Computed values

1. Ni2AlP (P21/c): GGA-PBEsol V/N 12.1 A^3/atom
2. Y2Mo2O7 (Fd-3m): r2SCANh V/N 12.2 A^3/atom [measured: volume = 12.17 Å³/atom (diffraction)]